Calculated properties

NbSi5C3Ge3 in P3m1 (+2.4% biaxial strain in the (0001) plane) was studied in DFT-PBEsol, where its electronic density of states near the Fermi level (within about 0.4 eV) equals 0.274 states/eV per atom.
RbAgBr2 in P-3m1 was studied in SevenNet-l3i5 (machine-learned potential), where its ΔHf equals -1.07 eV/atom.
VTa₂NbS₈ in Pmmm was studied in DFT-PBEsol, where its net spin moment equals 0.08 μB/atom.
fluorite-type CoSi₂ was studied in DFT (LDA), where its electronic density of states near the Fermi level (within about 0.2 eV) equals 0.333 states/eV per atom and its mean Fermi speed equals 7.655 10⁵ m/s.
Within DFT (LDA), RbW₂O₆ in Fd3̄m is found to have a ΔHf of -2.45 eV/atom.
Within DFT-PBEsol, Cs₂MgF₄ in I4/mmm (under 2 GPa pressure) is found to have an atomic volume of 17.3 A^3/atom.
Within DFT-PBE, SiC in P63/mmc is found to have an atomic volume of 8.5 A^3/atom. In the lab, SiC (24-layer polytype, R3m) shows a volume of 10.37 Å³/atom (diffraction).
Within PBE+D3(BJ), W₂SSe₃ in P2/m (biaxially strained by +1% in the (001) plane) is found to have a calculated energy band gap of 0.79 eV.
Within DFT-PBE, BaB₂C₆ in Amm2 is found to have a calculated energy band gap of 0.36 eV.
La₃Re₂O₁₀ in C2/m (biaxially strained by -2.25% in the (001) plane) was studied in SevenNet-l3i5 (machine-learned potential), where its atomic volume equals 13.6 A^3/atom. In the lab, unstrained La3Re2O10 (C2/m) shows a volume of 13.31 Å³/atom (diffraction).
Ba3HfTi2O9 in Cmmm (-2% uniaxial strain along [100]) was studied in DFT-PBE, where its atomic volume equals 13.5 A^3/atom.
GeC₅Si₂ in Cm (+2% uniaxial strain parallel to [100]) was studied in DFT-PBE, where its strain energy equals 6.470 meV atom⁻¹ and its uniaxial stress (tension positive) equals 10.73 GPa.